We ran r2SCAN+rVV10 on a sheet of SnGe$_{3}$Se$_{4}$ [P2$_{1}$/m] (2 monolayers) and found that its calculated band gap is 1.1 eV.

When vanadium diselenide [P-3m1] is calculated with HSE03 (remark: not the ground state), the calculated band gap is 0.0 eV.

When the (110) surface of LiSc$_{2}$Pt intermetallic [Fm-3m] (9.2 Å thick layer) is calculated with PBEsol, the calculated band gap is 0.0 eV.

We ran HSE06@PBE on In$_{2}$O$_{2}$ClBr [Pmm2] and found that its calculated band gap is 3.1 eV.

When a sheet of Ga$_{2}$TeSe [R3m] (1L nanosheet) is calculated with rev-vdW-DF2, the calculated band gap is 1.2 eV. Experimentally, GaTe0.5Se0.5 (alloy, monoclinic, C2/m) has a band gap of 1.8 eV (nanostructure, photoluminescence).

We ran PBE+D3(BJ) on a sheet of bismuth telluride [R-3m] (2 monolayers) and found that its calculated band gap is 0.6 eV. As measured, Bi2Te3 (rhombohedral tetradymite, R-3m) has a band gap of 0.14 eV (film, 10 layers, 300 K, ARPES).

When cesium rubidium tin iodide (CsRbSnI$_{6}$) [F-43m] is calculated with LDA (VWN), the calculated band gap is 0.0 eV.

We ran LDA (VWN) on CdSnPbCl6 [P312] and found that its calculated band gap is 1.6 eV.

We ran revPBE+D3(BJ) on Tl3Ga3Se5Te [Cm] and found that its calculated band gap is 0.2 eV.

We ran HSE06@PBE on a sheet of alpha-GeSe [Pnma] (2 layers) and found that its calculated band gap is 1.5 eV. When GeSe (Pnma) is measured, the band gap is 1.26 eV (nanostructure, 4 layers, diffuse reflectance).

When the (110) surface of CaV2O6 [C2/m] (13.8 Å film) is calculated with PBE, the calculated band gap is 2.5 eV.

We ran PBEsol on α-quartz silica(0001) surface (10.9 Å thick layer) and found that its calculated band gap is 3.7 eV. Measurements on bulk SiO2 (quartz, P3121) find a band gap of 9.0 eV (approximate).

We ran r²SCAN on the (001) surface of cobalt nickel silicide (CoNiSi$_{2}$) [P2$_{1}$] (8.8 Å thick layer) and found that its calculated band gap is 0.0 eV.

When hafnium oxysulfide(001) surface [P2$_{1}$3] (11.3 Å thick layer) is calculated with PBE0@PBE, the calculated band gap is 4.0 eV.

When CsGaS$_{2}$-mC16(001) surface (8.3 Å thick layer) is calculated with HSE06@PBE, the calculated band gap is 3.6 eV.

We ran revPBE on Ga$_{3}$PAs$_{2}$ [Imm2] and found that its calculated band gap is 0.7 eV.

When calcium magnesium tungsten oxide (CaMg$_{2}$WO$_{6}$) [P2$_{1}$/c] is calculated with WC, the calculated band gap is 3.0 eV.

When the (110) surface of YAl2N3 [Cmc21] (5.0 Å film) is calculated with LDA, the calculated band gap is 1.8 eV.

When the (100) surface of ZrSiTe [P4/nmm] (9.2 Å film) is calculated with HSE06, the calculated band gap is 0.0 eV.

We ran LDA on the (001) surface of Ni$_{3}$Zn$_{2}$Sn$_{2}$ intermetallic [C2/m] (4.7 Å thick layer) and found that its calculated band gap is 0.0 eV.

When scandium oxide [P-3m1] is calculated with PBEsol, the calculated band gap is 3.4 eV. As measured, Sc2O3 (Ia-3) has a band gap of 6.0 eV (approximate).

We ran LDA on the (10-10) surface of Hf2CH [R-3m] (5.7 Å film) and found that its calculated band gap is 0.0 eV.

When strontium indium aluminum antimonide (SrInAl$_{2}$Sb) [P3m1] is calculated with PBE+D3, the calculated band gap is 0.0 eV.

We ran RPBE on a (11-20) film of Li$_{3}$InGa intermetallic (~9 Å thick, outermost In replaced by Hg) and found that its calculated band gap is 0.0 eV.